First-principles data

## 2H-WSe2 [P63/mmc]
LDA results
bulk modulus: 64 GPa
experimental value: bulk modulus 72 GPa

## SnSi2O6 [C2]
AM05 results
bulk modulus: 36 GPa

## Ba2ScTaO6 [P4/mmm]
PBE results
bulk modulus: 144 GPa

## TiSiC2 [R3m]
PBEsol results
bulk modulus: 189 GPa

## C15 CaPd2
PBEsol results
bulk modulus: 109 GPa

## B1 yttrium monoantimonide
PBEsol results
bulk modulus: 65 GPa
experimental value: bulk modulus 66 GPa (NaCl type)

## Mg2AsCl [R3m]
PBE results
bulk modulus: 26 GPa

## Zr3TiSnAl3 [Pm]
PET-OMat-S (machine-learned potential) results
bulk modulus: 101 GPa

## B2AlP3 [Imm2]
SevenNet-l3i5 (machine-learned potential) results
bulk modulus: 152 GPa

## ordered Hf0.5Ti0.5Si2 [Amm2]
PET-OMAD-S (machine-learned potential) results
bulk modulus: 133 GPa

## ScBiFe2O6 [R3]
MACE-MPA-0 (machine-learned potential) results
bulk modulus: 132 GPa

## ZrPt7Si5Ge3 [Pm]
PET-OMat-S (machine-learned potential) results
bulk modulus: 142 GPa

## niobium metal
MS2 results
bulk modulus: 183 GPa
experimental value: bulk modulus 170.2 GPa (298 K, isothermal)

## Y2BiNbO7 [Imma]
MACE-MPA-0 (machine-learned potential) results
bulk modulus: 149 GPa

## ScLaBiFeO6 [R3]
SevenNet-l3i5+D3(BJ) (machine-learned potential) results
bulk modulus: 73 GPa

## simple cubic elemental bismuth
PET-OMAD-S (machine-learned potential) results
bulk modulus: 46 GPa
experimental value: Bi (R-3m): bulk modulus 33 GPa (298 K)

## ZrTi2MoSi8 [C222]
SevenNet-0 (machine-learned potential) results
bulk modulus: 148 GPa

## VRuSi [F-43m]
LDA results
bulk modulus: 196 GPa

## CdSnSeTe [Pmm2]
LDA results
bulk modulus: 43 GPa

## LiPbN [P42/mmc]
PBE results
bulk modulus: 59 GPa

## KBaAu2Al2 [Cm]
PET-OMat-S (machine-learned potential) results
bulk modulus: 32 GPa

## Sc4YN5 [I4/mmm]
PBE results
bulk modulus: 185 GPa

## antiperovskite Rb3AuO [Pm-3m]
SCAN results
bulk modulus: 19 GPa

## elemental silicon
PBE results
bulk modulus: 89 GPa
experimental value: bulk modulus 99 GPa (diamond)

## rocksalt hafnium mononitride
r2SCAN results
bulk modulus: 292 GPa
experimental value: bulk modulus 260 GPa

## indium(III) nitride
PBE results
bulk modulus: 121 GPa
experimental value: bulk modulus 125.5 GPa (wurtzite, fitted with unusually high pressure derivative 12.7, angle-dispersive X-ray diffraction)

## YInAl2N4 [C2/m]
PET-OMAD-S (machine-learned potential) results
bulk modulus: 195 GPa

## ordered InAs0.8Sb0.2 [R3m]
MACE-MPA-0+D3(BJ) (machine-learned potential) results
bulk modulus: 53 GPa

## alpha-Ti3Au
MACE-MPA-0 (machine-learned potential) results
bulk modulus: 137 GPa

## palladium
PBEsol results
bulk modulus: 204 GPa
experimental value: bulk modulus 181 GPa

## zinc(II) oxide [F-43m]
PBE results
bulk modulus: 128 GPa
experimental value: ZnO (wurtzite (B4), P63mc): bulk modulus 144 GPa (ultrasonic pulse technique)

## ordered AlSb0.5As0.5 [P-4m2]
PBEsol results
bulk modulus: 62 GPa